Calculated properties

| compound | symmetry | case | functional | remark | theoretical band gap [eV] | measured |
|---|---|---|---|---|---|---|
| RhPt2Bi4 | - | (001) film, about 12 Å thick (on the ordered crystal's own axes), with Sb for the outermost Bi | HISS+SOC | - | 0.00 | - |
| AlB2-type thorium disilicide | - | - | r2SCAN+SOC | - | 0.00 | band gap = 0 eV (β, a metal, no gap) |
| D024 Pt₃Ti | - | - | HSEsol | - | 0.00 | - |
| Ta3Nb4 | I4/mmm | - | PBEsol+DMFT | - | 0.00 | - |
| stannic oxide (SnO₂) | Pnma | (001) surface, 11.3 Å film | HISS | - | 4.00 | bulk SnO2 (rutile, P42/mnm): band gap = 3.5 eV |
| Ag₂LiFrS₂ | C2/m | - | PBE0 | - | 3.85 | - |
| CaBi2O4 | R-3m | - | sX-LDA | - | 2.83 | - |
| anatase (titania) | - | (101) surface, 3.5 Å film | DFT (r2SCAN) | - | 3.51 | bulk TiO2 (anatase, I41/amd): band gap = 3.2 eV |
| AlB₃As₄ | R3m | - | hybrid DFT (HSE06) | - | 0.72 | - |
| Sr3As2 | P-3m1 | (0001) surface, 6.7 Å film | WC | - | 1.30 | - |
| CoFe₂Mn₃ | Cmm2 | (010) surface, 5.9 Å film | DFT (PBEsol) | doubtful | 0.00 | - |
| AuHS | Aem2 | sheet, 1 layer | HSE06+D3 | - | 2.93 | - |